Simulation summary

Within DFT (LDA), CaF2-type NiSi2 (remark: without LO-TO splitting) is found to have a top zone-centre optical mode of 343 cm^-1.
Within PET-OMat-S (machine-learned potential), ordered Sn0.125Si0.375Ge0.5 (space group No. 25) (+2% biaxial strain parallel to (001), zero out-of-plane strain) (remark: without LO-TO splitting) is found to have a top zone-centre optical mode of 371 cm^-1.
ordered Mg0.5Zn0.5O (space group No. 59) (-2% isotropic strain within the (010) plane) was studied in DFT-PBEsol (remark: without LO-TO splitting), where its top zone-centre optical mode equals 561 cm^-1.
hcp Ag (-1.2% isotropic strain within the (10-10) plane) was studied in PET-OMat-S (machine-learned potential) (remark: without LO-TO splitting), where its top zone-centre optical mode equals 164 cm^-1.
AuCo4GaS8 (space group No. 216) was studied in PET-OMat-S (machine-learned potential) (remark: without LO-TO splitting), where its top zone-centre optical mode equals 417 cm^-1.
NiAl (space group No. 166) was studied in EAM (force field) (remark: without LO-TO splitting), where its top zone-centre optical mode equals 372 cm^-1.
TaGe (space group F-43m) was studied in revPBE (remark: without LO-TO splitting), where its top zone-centre optical mode equals 241 cm^-1.
Within DFT (LDA), ordered Si0.5Ge0.5 (space group No. 187) (remark: without LO-TO splitting) is found to have a top zone-centre optical mode of 468 cm^-1. Experiment gives Si0.5Ge0.5 (diamond-type random alloy, Fd-3m) a highest zone-centre phonon of 490 cm⁻¹ (film, 300 K, Raman scattering).
Within MACE-MPA-0 (machine-learned potential), ScGaO3 (space group No. 221) (remark: without LO-TO splitting) is found to have a top zone-centre optical mode of 577 cm^-1.
Within DFT-PBEsol, Na2ZnHfO4 (space group No. 12) (strained +2.4% in shear between [010] and [100]) (remark: without LO-TO splitting) is found to have a top zone-centre optical mode of 604 cm^-1.
BaHF (space group No. 216) (in the unit cell of SrHF) was studied in DFT-PBEsol (remark: without LO-TO splitting), where its top zone-centre optical mode equals 949 cm^-1.
NaLiSe (space group F-43m) (-2.25% biaxial strain in the (001) plane) was studied in DFT-PBE (remark: without LO-TO splitting), where its top zone-centre optical mode equals 255 cm^-1.
Within PET-OMAD-S (machine-learned potential), ordered AlP0.5As0.5 (space group No. 115) (remark: without LO-TO splitting) is found to have a top zone-centre optical mode of 409 cm^-1.
IrCo3GeSi3 (space group R3) was studied in DFT-PBE (remark: without LO-TO splitting), where its top zone-centre optical mode equals 391 cm^-1.
Within rigid-ion Morse (force field), TiSiO4 (space group I41md) (remark: without LO-TO splitting) is found to have a top zone-centre optical mode of 983 cm^-1.
NbRuCN (space group P3m1) was studied in MACE-MPA-0 (machine-learned potential) (remark: without LO-TO splitting), where its top zone-centre optical mode equals 382 cm^-1.
Within DFT-PBEsol, HgZnSSe (space group No. 156) (remark: without LO-TO splitting) is found to have a top zone-centre optical mode of 273 cm^-1.
AlB2-type MgB2 (space group No. 191) was studied in PBEsol+D3(BJ) (remark: without LO-TO splitting), where its top zone-centre optical mode equals 707 cm^-1.
Li2AuSn (space group No. 216) was studied in DFT-PBEsol (remark: without LO-TO splitting), where its top zone-centre optical mode equals 350 cm^-1.
Sr2SI2 (space group Ibam) was studied in MACE-MPA-0 (machine-learned potential) (remark: without LO-TO splitting), where its top zone-centre optical mode equals 278 cm^-1.
ordered Ta0.5Nb0.5C (space group No. 123) (-0.75% strain applied along the [110] axis) was studied in DFT-PBEsol (remark: without LO-TO splitting), where its top zone-centre optical mode equals 613 cm^-1.
YAlB2N4 (space group P3m1) was studied in PET-OMat-S (machine-learned potential) (remark: without LO-TO splitting), where its top zone-centre optical mode equals 1165 cm^-1.
Ge-III (+2.4% strain along [110], no Poisson relaxation) was studied in Tersoff (force field) (remark: without LO-TO splitting), where its top zone-centre optical mode equals 283 cm^-1. Experimentally, unstrained Ge (Fd-3m) has a highest zone-centre phonon of 301 cm⁻¹ (Raman spectroscopy).
Hf2VRu3Si3 (space group No. 38) was studied in SevenNet-0 (machine-learned potential) (remark: without LO-TO splitting), where its top zone-centre optical mode equals 430 cm^-1.
PdAu3Sn2 (space group No. 12) was studied in PET-MAD-S 1.6 (machine-learned potential) (remark: without LO-TO splitting), where its top zone-centre optical mode equals 172 cm^-1.
ordered GaP0.5As0.5 (space group No. 156) (strained +3% in shear between [11-20] and [1-100]) was studied in DFT-PBEsol (remark: without LO-TO splitting), where its top zone-centre optical mode equals 350 cm^-1.
ScGaAlN3 (space group No. 9) was studied in SevenNet-0+D3(BJ) (machine-learned potential) (remark: without LO-TO splitting), where its top zone-centre optical mode equals 705 cm^-1.
Within DFT-PBE, FePtNi6 (space group No. 225) (remark: without LO-TO splitting) is found to have a top zone-centre optical mode of 280 cm^-1.
Within DFT-PBEsol, HgZnSeTe (space group P3m1) (remark: without LO-TO splitting) is found to have a top zone-centre optical mode of 175 cm^-1.
ordered Cd0.5Hg0.5Te (space group No. 160) was studied in PET-OMat-S (machine-learned potential) (remark: without LO-TO splitting), where its top zone-centre optical mode equals 131 cm^-1.
Li2MgSb (space group No. 123) (in the unit cell of Li2MgBi) was studied in PET-OMAD-S (machine-learned potential) (remark: without LO-TO splitting), where its top zone-centre optical mode equals 297 cm^-1.
Within DFT-PBEsol, ordered CdS0.5Se0.5 (space group No. 156) (remark: without LO-TO splitting) is found to have a top zone-centre optical mode of 263 cm^-1.